Computed values

Crystal, Symmetry, System, Functional, V/N [Å3/atom], experiment
Au2Ge7Ni4, C2/m, -, PBE, 16.1, -
ordered Ba0.5Sr0.5TiO3, Fm-3m, -3% strain applied along the [111] axis, rigid-ion Morse (force field), 12.2, -
EuMg2Sb2, P-3m1, at p = 6 GPa, SevenNet-0 (machine-learned potential), 26.6, EuMg2Sb2 (P-3m1) at ambient pressure: volume = 29.49 Å³/atom (diffraction)
IrPtSi2, Pmn21, -0.5% strain applied along the [100] axis, PBE, 14.8, -
AsGa6, R-3m, -, BLYP, 26.5, -
Cu2GaAlO4, Pnnm, -1.5% biaxial strain in the (001) plane, CHGNet 0.3.0 (machine-learned potential), 10.6, -
Cu3SSe3Ta, R3m, -, revPBE, 24.1, -
indium arsenide, P4/nmm, -, PBE+D3(BJ), 23.4, InAs (F-43m): volume = 27.79 Å³/atom (diffraction)
Ge3Si3N8, R3, +0.5% biaxial strain in the (0001) plane, PBE, 10.8, -
silica, Pna21, +2.4% strain applied along the [010] axis, PET-OMat-S (machine-learned potential), 15.9, unstrained SiO2 (P3221): volume = 12.55 Å³/atom (diffraction)
TiSSe, P63mc, -, PBE+D3(BJ), 19.7, -
BaBiNaO6Ti, F-43m, at p = 6 GPa, r2SCAN, 12.8, -
ordered Ta1.5Nb1.5Si2, Amm2, (001) in-plane biaxial strain of -0.8%, PBE, 15.8, -
CdPbSe2, Cm, -, r2SCAN+rVV10, 27.3, -
wurtzite zinc oxide, -, +1.5% strain applied along the [0001] axis, PBEsol, 11.9, "unstrained ZnO (P63mc): volume = 11.90 Å³/atom (298 K, diffraction)"
La2MgNi2, P4/mbm, -, PBEsol, 21.7, -